Crystal & Space group & System & Theory & Remark & Result & observed \\
\hline
LiSrP & P$\bar{6}$m2, no. 187 & biaxially strained by +2.4% in the (11$\bar{2}$0) plane & DFT-HSE06 & - & softest optical mode frequency at q = 0 (negative if unstable) 112.5 cm^-1 & - \\
Sn4S5 & I4/m & -1.2% biaxial strain in the (110) plane & DFT-PBEsol & - & average volume per atom 23.5 Å³ per atom & - \\
Hg$_{2}$ZnSSe$_{2}$ & Cm, no. 8 & - & PET-OMat-S+D3(BJ) (machine-learned potential) & - & Γ-point frequency of the computational cell's topmost phonon branch 269.2 cm^-1 & - \\
Al$_{2}$ZrN$_{2}$ & R$\bar{3}$m, no. 166 & in the Sc$_{2}$ZrN$_{2}$ lattice & rVV10 & - & softest optical mode frequency at q = 0 (negative if unstable) 92.83 cm^-1 & - \\
Na$_{2}$TaBiO$_{6}$ & R3, no. 146 & biaxially strained by +0.8% in the (0001) plane & DFT-PBEsol & - & average volume per atom 12.6 Å³ per atom & - \\
InYO$_{2}$ & P6$_{3}$/mmc, no. 194 & - & DFT-PBEsol & - & computed bandgap energy 0.00 eV & - \\
ZrCoGe$_{2}$Si$_{2}$ & R3m, no. 160 & - & DFT-r2SCAN & - & heat of formation -0.32 eV/atom & - \\
Rh$_{2}$Co$_{3}$Ni & C2/m, no. 12 & uniaxial strain ∥ [001]: +2% & PBEsol+SOC & - & magnetic moment 1.13 μB per atom & - \\
Si$_{2}$CGe & P$\bar{4}$m2, no. 115 & uniaxial strain ∥ [100]: -0.5% & DFT-PBEsol & - & density of states within about 0.2 eV of the Fermi energy 0.127 states/eV per atom; E(ε) − E(0) 0.084 meV/atom; uniaxial stress σ (positive in tension) -0.434 GPa & - \\
CTi$_{2}$ & P$\bar{3}$m1, no. 164 & - & DFT (LDA) & - & density of states within about 0.4 eV of the Fermi energy 0.855 states/eV per atom & - \\
BaAuSi2P3 & P21/m & - & DFT-r2SCAN & without LO-TO splitting & highest phonon wavenumber at q = 0 (without LO–TO splitting) 499 cm^-1 & - \\
NaGdSe$_{2}$ & R$\bar{3}$m, no. 166 & biaxially strained by -2.4% in the (0001) plane & DFT-PBEsol & - & strain perpendicular to the (0001) plane 1.986 % & - \\
wurtzite-kesterite Ag$_{2}$ZnSiS$_{4}$ & - & uniaxial strain ∥ [001]: -2% & DFT-r2SCAN & without LO-TO splitting & highest phonon wavenumber at q = 0 (without LO–TO splitting) 521 cm^-1 & - \\
CdPb4Te5 & I4/mmm & - & DFT-r2SCAN & - & softest optical mode frequency at q = 0 (negative if unstable) -49.23 cm^-1 & - \\
ZrMnCoGe & F$\bar{4}$3m, no. 216 & - & DFT-HSE06 & - & computed bandgap energy 1.21 eV & - \\
PdAuSn$_{2}$ & P$\bar{3}$m1, no. 164 & - & DFT-PBEsol & - & average volume per atom 20.9 Å³ per atom & - \\
Cu$_{3}$Co & R$\bar{3}$m, no. 166 & - & DFT-PBEsol & - & average volume per atom 11.1 Å³ per atom & - \\
PtNi$_{5}$ & P$\bar{6}$m2, no. 187 & biaxially strained by -0.75% in the (0001) plane & DFT-PBEsol & - & density of states within about 0.2 eV of the Fermi energy 1.997 states/eV per atom; spin polarisation in the vicinity of the Fermi level -81.61 %; maximum site-projected spin moment 0.721 μB; E(ε) − E(0) 1.821 meV/atom; ⟨σ$_{∥}$⟩ (tension positive) -3.167 GPa & - \\
Y$_{2}$ScInN$_{4}$ & I4/mmm, no. 139 & pressure: 6 GPa & TASK & - & computed direct gap E$_{g}$,dir 1.566 eV & - \\
MnAgZnIn & P4mm, no. 99 & - & DFT-PBEsol & doubtful: it relaxed to a cell whose proportions differ from the given one's by over 8% & density of states within about 0.2 eV of the Fermi energy 0.513 states/eV per atom; avg. Fermi velocity v$_{F}$ 4.034 10⁵ m/s; spin polarisation in the vicinity of the Fermi level -13.55 %; polycrystalline shear modulus in the Voigt-Reuss-Hill approximation 33.83 GPa; Young's modulus E in the Hill approximation 89.90 GPa; stiffness matrix element C11 117.5 GPa & - \\
WMoRu$_{4}$Cu$_{2}$ & Amm2, no. 38 & - & DFT-HSE06 & - & computed bandgap energy 0.00 eV & - \\
Mo2RuNi & P4/mmm & - & DFT-PBEsol & - & stiffness matrix element C13 212.3 GPa; stiffness matrix element C33 438.7 GPa; stiffness matrix element C44 172.6 GPa; isotropically averaged Drude plasma energy 6.446 eV; Drude ħω_p (ab-plane component) 6.395 eV; unscreened plasma frequency along c 6.546 eV & - \\
1T-PdSe$_{2}$ & - & pressure: 15 GPa & DFT-r2SCAN & without LO-TO splitting & highest phonon wavenumber at q = 0 (without LO–TO splitting) 252 cm^-1 & PdSe2 (orthorhombic puckered pentagonal layered, Pbca) at ambient pressure: highest zone-centre phonon 271.5 cm⁻¹ (300 K, Raman) \\
Ga$_{2}$Al$_{2}$BP$_{5}$ & R3m, no. 160 & - & DFT-PBEsol & - & average volume per atom 18.5 Å³ per atom & - \\
Hf4CoSi & I422 & on the lattice of Ta4CoSi & DFT-PBEsol & - & out-of-plane (c-axis) ρλ product 10.94 10⁻¹⁶ Ω m² & - \\
ordered SrSe$_{0.5}$Te$_{0.5}$ & P4/mmm, no. 123 & - & DFT-HSE06 & - & computed bandgap energy 2.70 eV & - \\
Li$_{2}$AgSn & F$\bar{4}$3m, no. 216 & - & DFT-PBEsol & - & stiffness matrix element C44 50.32 GPa; ν$_{H}$ 0.287 & - \\
ordered Zn0.25Mg0.75Se0.25Te0.25S0.5 & Pmm2 & - & DFT-PBEsol & - & heat of formation -1.03 eV/atom & - \\
GaAl$_{2}$N$_{2}$P & Cm, no. 8 & biaxially strained by -1.2% in the (100) plane & DFT-HSE06 & - & computed bandgap energy 0.74 eV & - \\
Ba3SeTe2 & Immm & - & r2SCAN+rVV10+SOC & doubtful & m$_{e}$* 0.39 m_0 & - \\
Zn$_{3}$Al & Pm$\bar{3}$m, no. 221 & - & DFT-HSE06 & - & density of states within about 0.4 eV of the Fermi energy 0.270 states/eV per atom & - \\
LaGaAl$_{3}$ & I4mm, no. 107 & - & DFT-PBEsol & - & electron-phonon resistivity at 300 K 18.4 uOhm cm & - \\